Calculated properties

Within PBEsol, Mo3Fe3In2 (R-3m) is found to have an E_form of 0.3 eV per atom.

Within HSE06, ordered SrZr0.5Ti0.5O3 (I4/m, #87) is found to have a computed lowest direct band-gap energy E_dir of 4.115 eV.

InBi (indium bismuthide) (P4/nmm, #129) was studied in r2SCAN+D3(BJ), where its computed E_g equals 0.0 eV.

ZnAl2ZrN4 (Pm, #6) (9 GPa) was studied in HSE06@PBE, where its computed lowest direct band-gap energy E_dir equals 4.038 eV.

Within GFN1-xTB (tight binding), InP (indium(III) phosphide) (-1% isotropic strain within the (001) plane) (remark: without LO-TO splitting) is found to have a highest phonon wavenumber at q = 0 (without LO–TO splitting) of 338 cm⁻¹. When unstrained InP (zinc blende, F-43m) is measured, the highest zone-centre phonon is 305 cm⁻¹ (single crystal, 300 K, Raman scattering).

Within rVV10, Pb2SnI6 (P-3m1) (+3% biaxial strain in the (0001) plane) is found to have a min. optical phonon freq. at Γ (imag. as negative) of 16.29 cm⁻¹.

SrIn2S4 (Cccm) (+1.5% shear strain between [010] and [100]) was studied in PW91, where its computed E_g equals 2.2 eV.

Within HSE06@PBE, PbO (lead monoxide) (Cmce, #64) is found to have a computed lowest direct band-gap energy E_dir of 2.637 eV. Experimentally, PbO (P4/nmm) has a smallest direct gap of 2.84 eV (300 K, optical absorption).